Simulation summary

We ran r²SCAN on Al₅Bi₃Se₃ (Pmm2) and found that its cell volume per atom is 30.1 Å3/atom. When wurtz-stannite Ag₂CdSiS₄ (shear strain of +3.6% between the [010] and [100] directions) is calculated with PBE0-1/3, the calculated band-gap energy is 3.56 eV. In experiments on unstrained Ag2CdSiS4 (Pmn21), the band gap is 2.56 eV (powder, diffuse reflectance). When ordered In₀.₅Al₀.₅S (C2/c) (constrained to the InAlSe₂ lattice) is calculated with WC, the calculated band-gap energy is 0.66 eV. When SrCrF₆ (R-3m) is calculated with MACE-MPA-0 (machine-learned potential), the cell volume per atom is 13.7 Å3/atom. Measurements on SrCrF6 (R-3m) find a volume of 12.52 Å³/atom (diffraction). We ran HSE06 on ordered PbSe₀.₈Te₀.₂ (R-3m) (+2% biaxial strain in (0001), no Poisson relaxation) (remark: without LO-TO splitting) and found that its highest optical phonon frequency at Γ is 140 1/cm. When Sr4Zn (Pm-3m) (on the lattice of Sr4Ag) is calculated with r²SCAN (remark: doubtful), the electronic DOS in a window of about ±0.2 eV centered on the Fermi energy is 1.570 states/eV per atom. When Ta2O5 (Cmmm) is calculated with r²SCAN (remark: without LO-TO splitting), the highest optical phonon frequency at Γ is 859 1/cm. We ran PBEsol on Hf₃NbC₂N₂ (P4mm) and found that its E_f is -1.30 eV atom⁻¹. When hexagonal PtSn is calculated with r²SCAN, the electronic DOS in a window of about ±0.4 eV centered on the Fermi energy is 0.361 states/eV per atom. When Mg₂ScSn (P4/mmm) (+2.4% equibiaxial strain in (001)) is calculated with SG4, the minimum optical phonon frequency ω_min at the Γ point (imaginary modes negative) is 139.2 1/cm. When NaBa4AgC2O10 (I-42m) (at 12 GPa) is calculated with HSE06, the calculated min. direct gap is 3.903 eV. We ran PBEsol on Li₂CaZnSb₂ (P-4m2) and found that its calculated band-gap energy is 0.62 eV. When InSbTe3 (R3m) is calculated with vdW-DF-cx, the electronic DOS in a window of about ±0.2 eV centered on the Fermi energy is 0.095 states/eV per atom. When K₂AuBr₂Cl₂ (Cmmm) (-1% equibiaxial strain in (001)) is calculated with vdW-DF3-opt1, the cell volume per atom is 29.2 Å3/atom. When SnPbS₂ (P-3m1) is calculated with PET-MAD-S 1.6 (machine-learned potential), the highest Γ-point phonon frequency of the simulation cell is 219.2 1/cm. We ran PET-OMat-S (machine-learned potential) on YCoIn₂ (Cmcm) and found that its cell volume per atom is 20.9 Å3/atom. We ran r²SCAN on Hf2ZrVN4 (P3m1) (on the lattice of Hf2ZrTaN4) and found that its electronic DOS in a window of about ±0.2 eV centered on the Fermi energy is 0.486 states/eV per atom. We ran PBEsol on Ga₃AlSb₂As₂ (Amm2) and found that its bulk modulus is 59 GPa. We ran PBEsol on Cd₅ZnS₄Se₂ (Pmm2) and found that its minimum optical phonon frequency ω_min at the Γ point (imaginary modes negative) is 33.84 1/cm. When Ga₂AlAs₃ (P3m1) (+3.6% biaxial strain in (0001), no Poisson relaxation) is calculated with HSE06, the calculated min. direct gap is 0.927 eV, the total energy per atom referenced to zero strain is 31.66 meV/atom and the mean in-plane stress σ∥ (positive = tensile) is 5.654 GPa. We ran SG4 on InGa2P3 (P3m1) (+1.6% biaxial strain in the (0001) plane) and found that its total energy per atom referenced to zero strain is 5.348 meV/atom and its mean in-plane stress σ∥ (positive = tensile) is 2.508 GPa. We ran HSE06 on Ga4AlSb5 (I-4) (remark: without LO-TO splitting) and found that its highest optical phonon frequency at Γ is 309 1/cm. We ran HSE06 on Cu₂InGaS₄ (I-4) and found that its cell volume per atom is 20.2 Å3/atom. We ran r²SCAN on Sc₂Co₃Ir₃B₄ (Cmmm) and found that its volumetric mass density is 10.58 g/cc, its average nearest-neighbor distance ⟨dNN⟩ is 2.241 Å, its unit-cell edge length a is 5.208 Å, its length of lattice vector b is 8.837 Å, its c-axis lattice parameter is 6.046 Å and its average distance from Ir to its 4 nearest neighbors is 2.132 Å.